Pd2Ag3Cu2Ga (#47); DFT-PBE; volume 15 Å³ per atom
RbOH (rubidium hydroxide) (#63), under +3% shear between [010] and [001]; DFT-r2SCAN; me* 0.45 m_e
WReS3Te (#156); PBE+D3(BJ); mean density of states in a window of roughly ±0.2 eV centred on EF 0.444 states/eV per atom; degree of spin polarisation around EF 4.45 %; highest spin moment of any atom 0.218 μ_B
ramsdellite manganese(IV) oxide, +1.5% (001) biaxial strain; PBE+U; computed minimum direct band gap 1.837 eV [expt.: unstrained MnO2 (P42/mnm): band gap = 0.26 eV (powder)]